Computed values

LDA gives CrB-type NbB a longitudinal speed of sound of 8.60 km/s, a transverse speed of sound of 5.26 km/s and a Debye temperature of 776 K. Experiment gives NbB (Cmcm) a Debye temperature of 566 K (calorimetric, traces of Nb3B2, low-temperature specific heat).

LDA gives hexagonal close-packed Tm a longitudinal speed of sound of 3.00 km/s, a transverse speed of sound of 1.77 km/s and a Debye temperature of 194 K. Measurements on it find a longitudinal speed of sound of 3.009 km/s (293 K), a transverse speed of sound of 1.77 km/s and a Debye temperature of 200 K (0 K, from elastic constants).

RPBE predicts that YB₆ (Pm-3m, cubic) has a longitudinal speed of sound of 8.54 km/s, a transverse speed of sound of 4.52 km/s and a Debye temperature of 626 K. Experiment gives it a Debye temperature of 706 K (CaB6-type cubic, single crystal, calorimetric, low-temperature specific heat).

rVV10 predicts that A15 Ti₃Ir (Pm-3n, cubic) has a longitudinal speed of sound of 4.58 km/s, a transverse speed of sound of 1.28 km/s and a Debye temperature of 172 K. In the lab, it shows a Debye temperature of 239 K (polycrystal, calorimetric, T³ term of the low-temperature heat capacity).

SCAN gives rock-salt NaBr (Fm-3m) a longitudinal speed of sound of 3.57 km/s, a transverse speed of sound of 2.12 km/s and a Debye temperature of 235 K. In the lab, it shows a longitudinal speed of sound of 3.284 km/s (298 K), a transverse speed of sound of 1.885 km/s (298 K) and a Debye temperature of 225 K (cubic, single crystal).

optB88-vdW gives CsCl-type PdIn a longitudinal speed of sound of 3.75 km/s, a transverse speed of sound of 1.56 km/s and a Debye temperature of 198 K.

vdW-DF-cx gives orthorhombic I a longitudinal speed of sound of 2.36 km/s, a transverse speed of sound of 1.43 km/s and a Debye temperature of 124 K. Measurements on I (Cmce) find a Debye temperature of 106 K (measured at about half the Debye temperature).

r2SCAN+rVV10 predicts that Cu has a longitudinal speed of sound of 5.20 km/s, a transverse speed of sound of 2.54 km/s and a Debye temperature of 371 K. Experiment gives it a longitudinal speed of sound of 4.759 km/s (annealed), a transverse speed of sound of 2.3 km/s (rolled) and a Debye temperature of 343 K (fcc).

MS2 predicts that rock salt NaI has a longitudinal speed of sound of 2.81 km/s, a transverse speed of sound of 1.62 km/s and a Debye temperature of 166 K. Experimentally, NaI (Fm-3m) has a longitudinal speed of sound of 2.731 km/s (NaCl structure, polycrystal, derived from elastic constants and density, VRH average), a transverse speed of sound of 1.518 km/s (NaCl structure, polycrystal, derived from elastic constants and density, VRH average) and a Debye temperature of 165 K (calorimetric).

revPBE+D3 predicts that zinc-blende ZnS (F-43m) has a longitudinal speed of sound of 5.34 km/s, a transverse speed of sound of 2.75 km/s and a Debye temperature of 338 K. When ZnS (F-43m) is measured, the longitudinal speed of sound is 5.51 km/s (β), the transverse speed of sound is 2.776 km/s (295 K, Voigt-Reuss-Hill average of measured elastic constants) and the Debye temperature is 339 K (zincblende, calorimetric, low-temperature limit).

PBEsol predicts that hcp Cd has a longitudinal speed of sound of 3.14 km/s, a transverse speed of sound of 1.59 km/s and a Debye temperature of 189 K. When it is measured, the longitudinal speed of sound is 2.8 km/s, the transverse speed of sound is 1.5 km/s (polycrystal, 293 K) and the Debye temperature is 168 K (calorimetric, heat capacity Debye fit).

vdW-DF3-opt2 predicts that L12 Cu₃Au (Pm-3m, cubic) has a longitudinal speed of sound of 4.20 km/s, a transverse speed of sound of 1.98 km/s and a Debye temperature of 278 K. As measured, Cu3Au (Pm-3m) has a Debye temperature of 285 K (calorimetric, ordered).

PBEsol gives sperrylite (PtAs₂) a longitudinal speed of sound of 5.10 km/s, a transverse speed of sound of 2.93 km/s and a Debye temperature of 369 K. As measured, PtAs2 (Pa-3) has a Debye temperature of 325 K (approximate).

PBE+D3 predicts that LuNi₂B₂C (I4/mmm, tetragonal) has a longitudinal speed of sound of 5.93 km/s, a transverse speed of sound of 3.00 km/s and a Debye temperature of 453 K. Measurements on it find a Debye temperature of 360 K (calorimetric, specific heat).

SCAN predicts that BaMn2P2 (I4/mmm) has a longitudinal speed of sound of 4.66 km/s, a transverse speed of sound of 2.76 km/s and a Debye temperature of 327 K. When it is measured, the Debye temperature is 348 K (ThCr2Si2-type tetragonal, single crystal, calorimetric, low-temperature heat capacity).

SCAN predicts that LaPd₂As₂ (I4/mmm, tetragonal) has a longitudinal speed of sound of 4.42 km/s, a transverse speed of sound of 2.16 km/s and a Debye temperature of 268 K. Experimentally, LaPd2As2 (I4/mmm) has a Debye temperature of 261 K (calorimetric, low-temperature specific heat).

PBE predicts that normal spinel MgAl₂O₄ has a longitudinal speed of sound of 9.46 km/s, a transverse speed of sound of 5.30 km/s and a Debye temperature of 809 K. When MgAl2O4 (Fd-3m) is measured, the longitudinal speed of sound is 9.714 km/s (spinel, single crystal, 298 K, Hill average from single-crystal elastic constants, ultrasonic pulse), the transverse speed of sound is 5.504 km/s (spinel, single crystal, 298 K, Hill average from single-crystal elastic constants, ultrasonic pulse) and the Debye temperature is 862 K (300 K, from elastic constants, derived from measured elastic moduli at T).

revPBE gives PbTaSe₂ (P-6m2, hexagonal) a longitudinal speed of sound of 3.07 km/s, a transverse speed of sound of 1.59 km/s and a Debye temperature of 167 K. In experiments on it, the Debye temperature is 145 K (single crystal, calorimetric, low-temperature heat capacity).

revPBE+D3 gives hcp Dy (P63/mmc) a longitudinal speed of sound of 2.92 km/s, a transverse speed of sound of 1.73 km/s and a Debye temperature of 183 K. Experimentally, it has a longitudinal speed of sound of 2960 m/s (hcp, 293 K), a transverse speed of sound of 1.78 km/s and a Debye temperature of 177 K (hcp, from elastic constants).

PBE+D3 gives cubic CoSe₂ (Pa-3, cubic) a longitudinal speed of sound of 5.27 km/s, a transverse speed of sound of 3.15 km/s and a Debye temperature of 410 K. When it is measured, the Debye temperature is 345 K (calorimetric, low-temperature specific heat).

BLYP predicts that V₂AlC MAX phase (P6₃/mmc, hexagonal) has a longitudinal speed of sound of 8.11 km/s, a transverse speed of sound of 4.98 km/s and a Debye temperature of 706 K. Experiment gives it a longitudinal speed of sound of 7.989 km/s (polycrystal, ultrasonic speeds of sound), a transverse speed of sound of 4913 m/s, or 4.913 km/s (211 MAX phase) and a Debye temperature of 696 K (polycrystal, from elastic constants, ultrasonic speeds of sound).

rev-vdW-DF2 predicts that scheelite-type CaWO₄ has a longitudinal speed of sound of 4.59 km/s, a transverse speed of sound of 2.42 km/s and a Debye temperature of 339 K. When it is measured, the longitudinal speed of sound is 4.697 km/s (tetragonal, 293 K, Hill average of measured adiabatic single-crystal elastic constants), the transverse speed of sound is 2.472 km/s (tetragonal, 293 K, Hill average of measured adiabatic single-crystal elastic constants) and the Debye temperature is 355 K.

vdW-DF2 predicts that LaNiC₂ (Amm2, orthorhombic) has a longitudinal speed of sound of 5.59 km/s, a transverse speed of sound of 3.17 km/s and a Debye temperature of 422 K. Experiment gives LaNiC2 (Amm2) a Debye temperature of 445 K (orthorhombic Amm2, calorimetric, low-temperature specific heat).

SCAN gives C40 VSi₂ (P6₄22, hexagonal) a longitudinal speed of sound of 9.18 km/s, a transverse speed of sound of 5.79 km/s and a Debye temperature of 818 K. Experiment gives VSi2 (P6422) a longitudinal speed of sound of 8.757 km/s (ultrasonic), a transverse speed of sound of 5.535 km/s (ultrasonic) and a Debye temperature of 665 K (calorimetric, low-temperature specific heat).